Computed values

Calculations on KBa7Bi4Sc4O24 (P-43m) with r²SCAN yield a formation energy of -2.56 eV atom⁻¹.
Calculations on half-Heusler LiCdP with r2SCAN+rVV10 yield a formation energy of -0.56 eV atom⁻¹.
With r²SCAN, we obtain for Na2Pd5AlI2Br2 (I4/mmm) a formation energy of -0.88 eV atom⁻¹.
With r2SCAN+rVV10, we obtain for rock-salt YAs (Fm-3m) a formation energy of -1.83 eV atom⁻¹. Measurements on YAs (Fm-3m) find a formation enthalpy of -77.4 kcal/mol (NaCl structure).
With r2SCAN+U, we obtain for Y7Cu15ZnTaO32 (P1) a formation energy of -1.96 eV atom⁻¹.
Calculations on Ba7Ca16HgBr48 (P31m) (spin-paired calculation) with r2SCAN0 yield a formation energy of -2.37 eV atom⁻¹.
With HSE06, we obtain for Nd3Cu2Hf(PO4)(SO4)3(TeO3)4 (P1) a formation energy of -1.94 eV atom⁻¹.
Calculations on GaSi2P3 (P4/m) with r²SCAN yield a formation energy of -0.17 eV atom⁻¹.
With HSE06+D3, we obtain for beta-stannous sulfide a formation energy of -0.52 eV atom⁻¹. Experiment gives SnS (Pnma) a formation enthalpy of -110 kJ/mol (298 K, thermochemical tables).
With r2SCAN+rVV10, we obtain for Cs4Li3AlAs2Te2 (Pccm) a formation energy of -1.02 eV atom⁻¹.
Calculations on RbV3O8 (P21/m) with r2SCAN+rVV10 yield a formation energy of -2.57 eV atom⁻¹.
Calculations on Pt6SnBi (P4mm) with r²SCAN yield a formation energy of -0.21 eV atom⁻¹.
With r²SCAN, we obtain for CsCo3PtO8 (P63/mmc) a formation energy of -1.19 eV atom⁻¹.
With r²SCAN, we obtain for ordered MgHf0.5Ti0.5N2 (Cm) a formation energy of -1.59 eV atom⁻¹.
Calculations on Ba4FeMo3O16 (P-4) with r2SCAN+U yield a formation energy of -2.41 eV atom⁻¹.
With r2SCAN+rVV10, we obtain for Sr2HfTe4 (Pbam) a formation energy of -1.50 eV atom⁻¹.
With r²SCAN, we obtain for Sc5O4N2 (P-3m1) a formation energy of -3.09 eV atom⁻¹.
Calculations on Nb4N5 (I-4m2) with r²SCAN yield a formation energy of -1.21 eV atom⁻¹.
With r2SCANh, we obtain for Zn5Ge4Ta2O18 (R-3) a formation energy of -2.05 eV atom⁻¹.
Calculations on K5GdO4 (Pmmn) with r2SCAN+rVV10 yield a formation energy of -1.88 eV atom⁻¹.
Calculations on Zn2Mo3O8 (P63mc) with r2SCAN+U+rVV10 yield a formation energy of -1.86 eV atom⁻¹.
With r2SCANh, we obtain for CsBeSiH5 (C2/m) a formation energy of -0.20 eV atom⁻¹.
Calculations on YBe2 (P6/mmm) with r²SCAN yield a formation energy of 0.04 eV atom⁻¹.
With r²SCAN, we obtain for Sr3CuZn2Si3 (Cmcm) a formation energy of -0.48 eV atom⁻¹.
Calculations on Zr (P6/mmm) (no spin) with r²SCAN yield a formation energy of 0.25 eV atom⁻¹.
With r2SCAN+rVV10, we obtain for KPtGa4Ge2 (Pmm2) a formation energy of -0.31 eV atom⁻¹.
With r2SCAN+rVV10, we obtain for disilver sulfide (Ag2S) (I4132) a formation energy of -0.10 eV atom⁻¹. Experiment gives Ag2S (P21/c) a formation enthalpy of -7.6 kcal/mol, or -0.11 eV/atom (298 K).
Calculations on LaMnSi3 (I4mm) with SCAN yield a formation energy of -0.40 eV atom⁻¹.
Calculations on Li3Fe13Co32Sn14P2 (P-4m2) with r²SCAN yield a formation energy of -0.09 eV atom⁻¹.
With HSE06, we obtain for Y2HfS5 (C2/m) a formation energy of -2.08 eV atom⁻¹.
Calculations on lanthanum nickel dicarbide (LaNiC2) (Amm2) with r²SCAN yield a formation energy of -0.34 eV atom⁻¹.
Calculations on Ge3Ir2Te3 (R-3) with r2SCAN+rVV10 yield a formation energy of -0.39 eV atom⁻¹.